Computed values

According to r2SCAN+U, MnO2 [I4/m] has a largest atomic moment of 2.59 μB, a magnetisation of 0.00 T and a lead of parallel spins over the best other order of -21 meV per magnetic atom. In experiments on MnO2 (rutile, P42/mnm), the ordered moment is 2.34 μB (for Mn, neutron scattering).

According to DFT (r2SCAN), the (0001) surface of Zr16N17 [P-3m1] has an adsorption energy of whole H2O in r2SCAN of -0.33 eV.

According to r2SCAN+U, Fe1 Ni19 O20 [C2/c] has a density of 6.73 g/cm³ and an energy above competing phases of 9 meV/atom.

According to DFT (PBEsol), a B2 Ir2 Lu1(001) slab [I4/mmm] (another termination) has a surface energy of 2.13 J/m2.

At the DFT (r2SCAN) level, Cd1 Mg2 S5 Zn2 [Pm] shows a bulk modulus of 66 GPa.

According to G0W0@r2SCAN (with r2SCAN's spin-orbit coupling added), ZrW2O8 [P-1] has a calculated least direct gap by G0W0 with spin-orbit coupling of 3.69 eV and a calculated excess of the least direct gap over the band gap by G0W0 with spin-orbit coupling of 1.01 eV.

At the DFT (r2SCAN) level, Sc6Zr2WC8 [R-3] shows a volume of 13.3 Å³/atom.

According to DFT (r2SCAN), As3 Te1 Zr3 [I-43m] has a shear modulus of 51 GPa and a Young's modulus of 127 GPa.

At the hybrid DFT (HSE06) level, Cu10 Mn1 S13 Sb4 Sr1 [Fmm2] shows a largest atomic moment of 4.26 μB and a magnetisation of 0.10 T.

At the DFT (r2SCAN) level, an O interstitial in Cd1 O2 Rb2 [I4/mmm] shows a binding energy of one added O atom of -0.54 eV, a volume that one added O atom takes up of 15.6 Å³ and a change of the cell's net moment with one O atom added of 0.00 μB.

According to DFT (r2SCAN), a neutral Ge vacancy in Nb3Ge [P42/n] (Ge-rich) has a formation energy of 3.92 eV.

At the DFT (r2SCAN) level, Ni4GaSb3 [Pmm2] shows a shear modulus of 57 GPa and a Young's modulus of 150 GPa.

At the the study of doping limits (r2SCAN+rVV10, against HSE06's band edges) level, Cd1 Mg1 Te2 [P-3m1] shows a p-type doping limit above the valence-band top of -0.08 eV and a n-type doping limit below the conduction-band bottom of -0.61 eV.

According to r2SCAN+rVV10, GaAsO4 [P2/c] has a calculated band gap of 2.51 eV.

At the DFT (r2SCAN) level, In2 Mn3 Pd2 Rh4 Sn1 [Pmmn] shows a net magnetic moment of 1.16 μB/atom.

According to r2SCAN+U, Al1 Ca2 O9 V2 [P2$_{1}$/m] has a shear modulus of 37 GPa and a Young's modulus of 96 GPa.

At the hybrid DFT (HSE06) level, Cl1 Mn15 S15 Tl1 [R3m] shows a density of 4.36 g/cm³ and an energy above competing phases of 124 meV/atom.

At the DFT (r2SCAN) level, Nb1 Ni3 [P6$_{3}$/mmc] shows a calculated band gap of 0.00 eV.

At the r2SCAN+rVV10 level, Mg2 N4 Si1 Sn1 [Pc] shows a formation energy of -0.98 eV/atom.

At the r2SCAN+rVV10 level, the (110) surface of LiGaSe2 [I-42d] shows a surface energy of 0.56 J/m2.

At the DFT (r2SCAN) level, B2 Co2 La1 [I4/mmm] shows a shear modulus of 88 GPa and a Young's modulus of 219 GPa.

According to r2SCAN+rVV10, GaSbSiSe2 [P63mc] has a formation energy of -0.33 eV/atom.

At the DFT (r2SCAN) level, a dilute Ga solute in C1 Hf5 N4 [I4/m] shows a heat of solution of Ga on Hf's site of 2.31 eV, a heat of solution of Ga on Hf's site at saturation of 2.31 eV and a change of volume by one atom of Ga on Hf's site of -2.0 Å³.

According to DFT (r2SCAN), Lu1 Nb1 O6 Sn2 [R3] has a calculated band gap of 1.93 eV.